At the r2SCAN+D3(BJ) level, InBN2 in R3 (under 5 GPa pressure) shows a V/N of 11.6 Å3/atom.

At the PBE+D3(BJ) level, In2SeS in P-6m2 (P-6m2 order with 0% unlike pairs) shows a formation energy of -0.53 eV/atom.

At the r²SCAN level, Rb2K2Ni3O6 in C2/m shows a magnetic moment of 0.15 μB per atom.

At the CHGNet 0.3.0 (machine-learned potential) level, Cs2LiInI6 in P4/mmm (at 2 GPa) shows a V/N of 39.2 Å3/atom.

According to HSE06@PBE, InGaPAs in R3m (-0.75% [11-20] uniaxial strain) has a computed energy band gap of 0.76 eV.

According to r²SCAN, B2 LaHg (-1.5% equibiaxial strain in (001)) has a DOS near EF (about ±0.2 eV) of 1.392 states/eV per atom, a Fermi-surface average of vF of 3.162 10⁵ m/s, a strain energy of 1.359 meV per atom and an average in-plane stress (tensile positive) of -0.656 GPa.

According to rev-vdW-DF2, CdSc2SnO6 in P-3m1 has a V/N of 13.1 Å3/atom.

According to r2SCAN+D3(BJ), MgCdZnS3 in P3m1 has a computed energy band gap of 2.10 eV.

According to PBE+U, LiSrMn2F11 in I4/mcm has a maximum atom-resolved spin moment of 2.950 μ_B.

At the GGA-PBE level, Hf3Nb3C5 in Cm (-3% biaxial strain in the (100) plane, other dimensions held) shows a DOS near EF (about ±0.4 eV) of 0.280 states/eV per atom, a strain energy of 41.68 meV per atom and an average in-plane stress (tensile positive) of -18.42 GPa.

At the r²SCAN level, ZrW2N3 in P-3m1 shows a DOS near EF (about ±0.2 eV) of 0.400 states/eV per atom.

According to rigid-ion Morse (force field), Ca2ZrTiO6 in P4mm has a lowest optical phonon frequency at Γ (imaginary shown as negative) of -187.4 cm⁻¹.

According to PET-MAD-S 1.6 (machine-learned potential), Hf3TiSi8 in C222 has a V/N of 15.5 Å3/atom.

At the MACE-MPA-0+D3(BJ) (machine-learned potential) level, Rb3Cl2I in P-6m2 (in the unit cell of K3Cl2I) (remark: without LO-TO splitting) shows a top zone-centre optical mode of 200 cm⁻¹.

At the HSE03 level, NaBiHf2O6 in Fm-3m shows a computed direct gap Eg,dir of 1.955 eV.

According to r²SCAN, Sr2ZrSnO6 in P4/mmm (remark: doubtful: it includes the strain energy of another functional's geometry) has a formation energy of -3.07 eV/atom.

At the r²SCAN level, TiSiC2 in P3m1 (+4.5% [1-100] uniaxial strain) shows a lattice parameter a of 3.292 Å, a lattice parameter c of 10.50 Å, a volumetric mass density of 3.463 g/cm³, a mean nearest-neighbour (NN) spacing of 1.942 Å, a shortest Si nearest-neighbour distance of 1.888 Å and a distance from Si to its farthest first-shell neighbor of 2.004 Å.

According to SevenNet-l3i5 (machine-learned potential), MgOsO3 in R-3 (remark: doubtful: it relaxed to a cell whose proportions differ from the given one's by over 8%) has a single-crystal elastic constant C44 of 70.27 GPa, a VRH Poisson's ratio of 0.382, a longitudinal sound speed in the polycrystalline material of 4.839 km s⁻¹, a polycrystalline transverse sound velocity of 2.115 km s⁻¹ and a θD from elastic constants of 319.4 K.

According to GGA-PBE, NaCl in P63/mmc (started as P-62m) has a V/N of 23.5 Å3/atom. Measurements on NaCl (Fm-3m) find a volume of 21.99 Å³/atom (293 K, diffraction).

At the MACE-MPA-0 (machine-learned potential) level, BeZnSeTe in P3m1 shows a V/N of 23.3 Å3/atom.

At the GGA-PBE level, LuFe2O4 in C2/m (-1% equibiaxial strain in (001)) shows a distance from Fe to its farthest first-shell neighbor of 2.240 Å and a relative change in the (001) interplanar spacing of 1.354 %.

At the GW (G0W0 from PBE) level, SnGeSeTe in Pmn21 (-0.75% [100] uniaxial strain) shows a computed direct gap Eg,dir of 0.765 eV.

At the rigid-ion Morse (force field) level, MgNiTi2O6 in R3 shows a bulk elastic modulus of 170 GPa.

At the HSE06@PBE level, GeSi3O8 in C2 (-0.5% uniaxial strain along [010]) shows a computed direct gap Eg,dir of 6.743 eV.